Computed values

LDA+U predicts that monoclinic Ni2As2O7 [C2/m] (15 GPa) has a mean atomic volume of 10.1 A^3/atom. In the lab, Ni2As2O7 (P1) at ambient pressure shows a volume of 11.44 Å³/atom (295 K, diffraction).
PBEsol gives cubic InPtZrLi [F-43m] (under biaxial strain of -1% in the (001) plane) a mean atomic volume of 16.7 A^3/atom.
r2SCAN+SOC predicts that tetragonal In2Pt2Ba [I4/mmm] (3 GPa) has a mean atomic volume of 23.4 A^3/atom.
SevenNet-0 (machine-learned potential) gives tetragonal AlSr2O4 [I4/mmm] a mean atomic volume of 13.3 A^3/atom.
HSE06 predicts that La2CF2 [P-3m1] has a mean atomic volume of 18.1 A^3/atom.
PBEsol predicts that tetragonal AgPt5 [P4/mmm] has a mean atomic volume of 15.3 A^3/atom.
AM05 predicts that MgRuCoSi [F-43m] has a mean atomic volume of 12.1 A^3/atom.
PBEsol gives monoclinic MgSiO3 [C2/m] a mean atomic volume of 10.0 A^3/atom. In the lab, MgSiO3 (Pbca) shows a volume of 10.42 Å³/atom (diffraction).
HSE06 gives orthorhombic HgCu2GeS2Te2 [Fmm2] a mean atomic volume of 24.4 A^3/atom.
MS0 predicts that monoclinic CsH2PO3S [Cm] has a mean atomic volume of 17.2 A^3/atom.
MS1 gives tetragonal Al4Cu2Ru [I4/mmm] a mean atomic volume of 14.4 A^3/atom.
OFR2 gives MgGeN2 [P63/mmc] a mean atomic volume of 13.7 A^3/atom.
optB88-vdW predicts that monoclinic Au2Te2Se [C2/m] has a mean atomic volume of 24.9 A^3/atom.
PET-MAD-S 1.6 (machine-learned potential) gives skutterudite IrSb3 a mean atomic volume of 25.3 A^3/atom. In the lab, it shows a volume of 24.73 Å³/atom (diffraction).
MACE-MPA-0 (machine-learned potential) gives tetragonal Al2STe2 [I41md] a mean atomic volume of 34.5 A^3/atom.
PBEsol gives YGaAl3N5 [Imm2] (+1% biaxial strain in the (100) plane) a mean atomic volume of 12.1 A^3/atom.
rVV10 gives monoclinic Al2SeSCl2 [Pm] a mean atomic volume of 24.9 A^3/atom.
PET-OMat-S+D3(BJ) (machine-learned potential) gives trigonal PtHf2S4Se2 [P3m1] a mean atomic volume of 21.2 A^3/atom.
HISS predicts that HgMn3S2Te2 [Cm] has a mean atomic volume of 27.6 A^3/atom.
PET-OMAD-S (machine-learned potential) predicts that tetragonal YPO4 has a mean atomic volume of 11.9 A^3/atom. In the lab, it shows a volume of 11.87 Å³/atom (diffraction).
rev-vdW-DF2 predicts that COSe [R3m] has a mean atomic volume of 22.8 A^3/atom.
HSE06 gives tetragonal ordered LiAl0.5In0.5Se2 [I-4] a mean atomic volume of 24.7 A^3/atom.
PBEsol+D3 predicts that tetragonal CO2 [P42/mnm] (2 GPa) has a mean atomic volume of 12.1 A^3/atom. In the lab, CO2 (Pa-3) at ambient pressure shows a volume of 14.82 Å³/atom (150 K, diffraction).
LDA predicts that monoclinic AuAsCO [P21/m] has a mean atomic volume of 19.4 A^3/atom.